Within GFN1-xTB (tight binding), ordered MoS0.25Se1.75 [#156] (+1% isotropic strain within the (0001) plane) is found to have an electron effective mass of 0.77 m_e.
Within r2SCAN+rVV10, SnPd4Te5Se5 [#156] (-0.75% uniaxial deformation along [1-100]) is found to have a mean transverse strain of 0.320 %.
TiHfO4 [F-43m] was studied in MACE-MPA-0 (machine-learned potential), where its volume equals 27.7 Å³/atom.
Within PBE+D3(BJ), AuInI4 [#12] is found to have a volume of 34.9 Å³/atom.
WTiO4 [#65] (+1% uniaxial deformation along [010]) was studied in GGA-PBEsol, where its density of states within about 0.2 eV of the Fermi level equals 0.581 states/eV per atom, its energy relative to the unstrained cell equals 1.270 meV/atom and its uniaxial stress, positive in tension equals 4.215 GPa.
Experiment gives Mg0.5Zn0.5O (alloy, P63mc) a band gap of 4.5 eV (film). ordered Mg0.5Zn0.5O [#156] (under 5 GPa) was studied in GW (G₀W₀@PBE), where its computed smallest direct gap equals 3.590 eV.
MgCuO2 [#38] was studied in r2SCAN meta-GGA, where its magnetic moment equals 0.00 μB/atom.
Within GGA-PBE, TiNiGe2Si2 [#5] is found to have a density of states within about 0.2 eV of the Fermi level of 0.568 states/eV per atom.